DFT results

compound; symmetry; case; method; result; lab value
GeBiSbTe4; I-4m2; -; GGA-PBE; "lattice constant a 6.184 Å; lattice constant c 12.15 Å; density 6.530 g/cm³; mean distance to the nearest neighbour 3.050 Å; shortest distance from Sb to its first shell of neighbours 3.082 Å; longest distance from Sb to its first shell of neighbours 3.093 Å"; -
SnTiPb2O6; P4mm; uniaxial strain ε = -3.6% along [001]; DFT-LDA; "lattice constant a 5.628 Å; lattice constant c 3.963 Å; density 8.954 g/cm³; mean distance to the nearest neighbour 2.036 Å; shortest distance from Ti to its first shell of neighbours 1.780 Å; longest distance from Ti to its first shell of neighbours 1.954 Å"; -
Zr5TiN6; C2/m; +3% uniaxial strain along [001]; GGA-PBEsol; "lattice constant a 9.987 Å; lattice constant b 4.498 Å; lattice constant c 6.564 Å; density 7.010 g/cm³; mean distance to the nearest neighbour 2.239 Å; shortest distance from N to its first shell of neighbours 2.227 Å"; -
IrRuTi2O8; Cmm2; uniaxial strain ε = -2% along [010]; GGA-PBE; "lattice constant a 6.562 Å; lattice constant b 6.459 Å; lattice constant c 6.056 Å; density 6.690 g/cm³; mean distance to the nearest neighbour 1.944 Å; shortest distance from Ti to its first shell of neighbours 1.926 Å"; -
Al4PtCuCo2; P1; -; r2SCAN meta-GGA; "lattice constant a 4.668 Å; lattice constant b 4.681 Å; lattice constant c 4.689 Å; density 7.851 g/cm³; mean distance to the nearest neighbour 2.409 Å; shortest distance from Pt to its first shell of neighbours 2.483 Å"; -
Nb3Te4; P63/m; -; GGA-PBE; "lattice constant a 10.79 Å; lattice constant c 3.636 Å; density 7.147 g/cm³; mean distance to the nearest neighbour 2.802 Å; shortest distance from Te to its first shell of neighbours 2.786 Å; longest distance from Te to its first shell of neighbours 2.994 Å"; a = 10.671, c = 3.647 Å (diffraction)
YAlO3; R-3c; -1.5% biaxial strain in the (0001) plane; GGA-PBE; "lattice constant a 5.226 Å; lattice constant c 12.85 Å; density 5.374 g/cm³; mean distance to the nearest neighbour 1.957 Å; shortest distance from Y to its first shell of neighbours 2.228 Å; longest distance from Y to its first shell of neighbours 2.228 Å"; unstrained YAlO3 (perovskite, Pnma): density 5.35 g/cm³ (from unit-cell volume)
ordered W0.5Mo0.5Te2; P2_1/m; -; PBE+D3(BJ); "lattice constant a 6.297 Å; lattice constant b 3.484 Å; lattice constant c 13.41 Å; density 8.938 g/cm³; mean distance to the nearest neighbour 2.737 Å; β of the conventional cell 93.51 °"; -
Bi2La; Cmce; -; GGA-PBEsol; "lattice constant a 6.552 Å; lattice constant b 6.451 Å; lattice constant c 18.05 Å; density 9.694 g/cm³; mean distance to the nearest neighbour 3.193 Å"; -
ordered Sr0.5Ca0.5S; R-3m; -; DFT-LDA; "lattice constant a 4.061 Å; lattice constant c 19.91 Å; density 3.359 g/cm³; mean distance to the nearest neighbour 2.847 Å"; -
Rh5PtB6; R32; -1% biaxial strain in the (0001) plane; GGA-PBEsol; "lattice constant a 5.867 Å; lattice constant c 12.15 Å; density 10.65 g/cm³; mean distance to the nearest neighbour 2.092 Å; shortest distance from Rh to its first shell of neighbours 2.172 Å; longest distance from Rh to its first shell of neighbours 2.207 Å"; -
InGaAl2N4; P3m1; -; GGA-PBE; "lattice constant a 3.251 Å; lattice constant c 10.66 Å; density 5.010 g/cm³; mean distance to the nearest neighbour 1.942 Å"; -
bismuth monotelluride (BiTe); P-3m1; -; PBE+D3(BJ); "lattice constant a 4.427 Å; lattice constant c 23.80 Å; density 8.302 g/cm³; mean distance to the nearest neighbour 3.103 Å; shortest distance from Bi to another atom 3.062 Å"; a = 6.47 Å (298 K), density 8.16 g/cm³ (tsumoite, measured specific gravity)
Ni4Pd2PtFe; Pmm2; (010) biaxial strain, ε = +0.5%; GGA-PBEsol; "lattice constant a 3.712 Å; lattice constant b 3.689 Å; lattice constant c 7.196 Å; density 11.77 g/cm³; mean distance to the nearest neighbour 2.507 Å; shortest distance from Pt to its first shell of neighbours 2.611 Å"; -
GeSi5; Pmma; -; r2SCAN meta-GGA; "lattice constant a 11.62 Å; lattice constant b 3.872 Å; lattice constant c 5.468 Å; density 2.877 g/cm³; mean distance to the nearest neighbour 2.359 Å; shortest distance from Si to its first shell of neighbours 2.347 Å"; -
SnSi4CGe4; Cm; -; GGA-PBEsol; "lattice constant a 12.81 Å; lattice constant b 3.782 Å; lattice constant c 9.382 Å; density 4.478 g/cm³; mean distance to the nearest neighbour 2.238 Å; β of the conventional cell 119.5 °"; -